Simulation summary

MgCdTe2 (R3m), -3% biaxial strain in the (0001) plane
functional: GGA-PBEsol
strain normal to the (0001) plane: 2.662 %

CuAl2-type Ta2Ni (#140)
functional: PET-OMat-S (machine-learned potential)
formation energy: -0.2 eV/atom

trigonal AlYIn2O6 (#156), under 9 GPa pressure
functional: PET-OMat-S (machine-learned potential)
volume: 12 Å³/atom

tetragonal TiCuPtAl (#99)
functional: GGA-PBEsol
remark: doubtful
Drude plasma energy (along c): 4.636 eV
resistivity times mean free path, ρλ (along c): 12.19 10⁻¹⁶ Ω m²

trigonal S (sulfur) (#152)
functional: PET-MAD-S 1.6+D3(BJ) (machine-learned potential)
bulk modulus: 14 GPa
expt.: S (orthorhombic, Fddd): bulk modulus = 7.7 GPa

monoclinic Ti3NiSi4 (#6)
functional: GGA-PBEsol
volume: 14 Å³/atom

CrMoN2 (P-3m1)
functional: SevenNet-l3i5 (machine-learned potential)
volume: 9 Å³/atom

BN, sheet, +1% biaxial strain in its plane
functional: Tersoff (force field)
remark: without LO-TO splitting
highest zone-center phonon frequency: 1603 cm-1

orthorhombic Ba2AsVO6 (#38)
functional: r²SCAN
density of states at the Fermi level: 0.202 states/eV per atom
spin polarisation near the Fermi level: 83.59 %

monoclinic Pb5CdTe6 (#12), -1% axial strain in the [100] direction
functional: GGA-PBEsol
volume: 32 Å³/atom

hcp Fe (P63/mmc)
functional: GGA-PBE
remark: not the ground state; doubtful
volume: 10 Å³/atom
expt.: Fe (Im-3m): volume = 11.84 Å³/atom (diffraction)

Ru2Ni (P-3m1)
functional: GGA-PBEsol
volume: 13 Å³/atom

WS2 (P63/mmc), +3.6% biaxial strain in the (0001) plane, other dimensions held
functional: PBE+D3(BJ)
static dielectric constant: 12

Ir2Si (P63/mmc), at 5 GPa
functional: MACE-MPA-0 (machine-learned potential)
remark: without LO-TO splitting
highest zone-center phonon frequency: 335 cm-1

orthorhombic Ti2SeS (#44)
functional: LDA
remark: doubtful
density of states within about 0.2 eV of the Fermi level: 0.192 states/eV per atom

cubic Ga3AlN4 (#215), (001) plane strained biaxially by +2%, remaining dimensions unchanged
functional: PBE0@PBE
theoretical smallest direct gap: 3.921 eV
expt.: Ga3AlN4 (alloy, P63mc): band gap = 3.95 eV (film, 106 nm, 300 K, spectroscopic ellipsometry)